* V2AlC [R-3m]: BLYP (remark: doubtful: it includes the strain energy of another functional's geometry) energy relative to the P63/mmc phase 79.35 meV/atom
* AuSnBi [R-3m]: r²SCAN-L calculated energy gap 0.00 eV
* ordered Cd0.75Zn0.25Se [P-43m], in the unit cell of Cd3ZnS4: MS-PBEl calculated minimum direct band gap 1.284 eV
* TiFeSi2 [Fm-3m], on the lattice of MnFeSi2: r2SCAN net spin moment 0.60 μB per atom
* LiSnCl3 [Pm]: HSE06 calculated minimum direct band gap 4.373 eV
* TlSe-type In0.5Ga0.5Se, initialized in the P4/ncc phase: PBEsol density of electronic states g(E) within roughly 0.4 eV on either side of the Fermi level 0.128 states/eV per atom, energy relative to the I4/mcm phase -27.52 meV/atom
* In2Al4N3P3 [Cm]: PBEsol cell volume per atom 16.4 Å3/atom
* Pt7Ag [Fm-3m]: HSE06 (remark: without LO-TO splitting) ω_max(Γ) 216 cm-1
* SrCoAl2 [P21/m]: r²SCAN+rVV10 density of electronic states g(E) within roughly 0.4 eV on either side of the Fermi level 0.678 states/eV per atom
* gamma-InSe, -1% axial strain in the [1-100] direction: rev-vdW-DF2 strain energy 0.491 meV/atom, stress along the uniaxial loading direction (positive for tension) -0.517 GPa
* NdBiSbO4Cl [I4/mmm]: MACE-MPA-0 (machine-learned potential) lowest optical phonon frequency at Γ (imaginary shown as negative) 53.14 cm-1
* YRu3B2 [P6/mmm]: PBEsol cell volume per atom 12.9 Å3/atom; vs experimental value: volume 13.13 Å³/atom (diffraction)
* ordered ZnSe0.2Te0.8 [I-4]: MACE-MPA-0 (machine-learned potential) formation energy from the elements -0.53 eV/atom
* Sc2ZrNiCu2Al3 [Amm2], biaxial ε_∥ = +2.25%, (100) plane: r²SCAN+rVV10 (remark: doubtful) strain energy 3.348 meV/atom
* 2H β-CuCNS: PBEsol absorption edge at α = 10 μm⁻¹ 3.066 eV, reflectance R at λ = 589 nm 20.19 %, index of refraction n for 589 nm light 2.632, extinction coefficient at 589 nm 0.000, index of refraction n for 193 nm light 1.883, extinction coefficient at 193 nm 0.728
* β-oxygen (O): r²SCAN+rVV10 hole effective mass m_h* harmonically averaged over directions 3.632 m_0, maximum local spin moment 0.832 μB